Simulation summary

Crystal  Space group  System  Functional  Volume [A^3/atom]  experimental value
Zr₂N₂O  I4/mmm, No. 139  +0.8% (001) biaxial strain  PBEsol  18  -
lonsdaleite Si  -  +1.5% (0001) biaxial strain  r2SCAN  21  unstrained Si (Fd-3m): volume 20.02 Å³/atom (298 K, diffraction)
K₅H₄I  Immm, No. 71  -  r2SCAN  29  -
W2N  P63/mmc  -  PET-MAD-S 1.6 (machine-learned potential)  12  -
Li2HgSiS2Se2  Fmm2  -  HSE06  22  -
ScRh₂PtB  P4/mmm, No. 123  -  r2SCAN  14  -
SrPb₂Bi  P4/mmm, No. 123  +0.8% (110) biaxial strain  PBEsol  31  -
Li₂MgCd  Fm-3m, No. 225  -  r2SCAN  18  -
PtSn₂  Pnnm, No. 58  -  OFR2  23  PtSn2 (Fm-3m): volume 22.25 Å³/atom (diffraction)
V₄CrNi  P4/mmm, No. 123  -  PBEsol  12  -
cubic CaZrO₃  Pm-3m, No. 221  -  r²SCAN50  14  volume 12.99 Å³/atom (diffraction)
La4Mg3Ga  R-3m  at 2 GPa  PET-OMAD-S (machine-learned potential)  27  -
Rb₂CdO₂  I4/mmm, No. 139  -  PBEsol  24  -
NbIr₃Si₄  R3, No. 146  -  PBEsol  14  -
Mg₂CdZn₂O₅  R3m, No. 160  -  MACE-MPA-0 (machine-learned potential)  13  -
RbKTl2S2  Pm  -  r²SCAN+D3(BJ)  32  -
tetrataenite (NiFe)  -  uniaxial strain ∥ [100]: -1.5%  HSE06  12  unstrained NiFe (P4/mmm): volume 11.49 Å³/atom (diffraction)
Hf₃ZrCN₃  Pm-3m, No. 221  -  PET-OMAD-S (machine-learned potential)  12  -
CsRb₂KH₄  Cmmm, No. 65  -  HSEsol  26  -
SrPdF₆  Fm-3m, No. 225  -  HSE06  20  -
Cu₂ZnSnS₃Se  P1, No. 1  -  PBEsol  20  -
AgIn₂  Fm-3m, No. 225  -  PET-OMAD-S (machine-learned potential)  23  AgIn2 (I4/mcm): volume 22.17 Å³/atom (diffraction)
PtCoO₂  R-3m, No. 166  -  rev-vdW-DF2  10  -
VFeSb  F-43m  +0.5% uniaxial strain along [001]  PET-OMat-S (machine-learned potential)  16  -
FeGa₃  P4₂/mnm, No. 136  -  r²SCAN+rVV10  15  volume 16.12 Å³/atom (diffraction)
ScTiNi₄  F-43m, No. 216  -  HSE03  13  -
InCdVBr₆  P312, No. 149  -  LDA  29  -
Cs2CdMgI2Br4  I4/mmm  -  r2SCAN  36  -
LiScTe₂  R-3m, No. 166  -  r2SCAN  26  -
TaMo₈  I4/mmm, No. 139  at 4.5 gigapascals  EAM (force field)  16  -
Rb₂NaP  P6₃/mmc, No. 194  +1.5% (0001) biaxial strain  r2SCAN  34  -
Fe₄Ir  I4/m, No. 87  -  SevenNet-0 (machine-learned potential)  12  -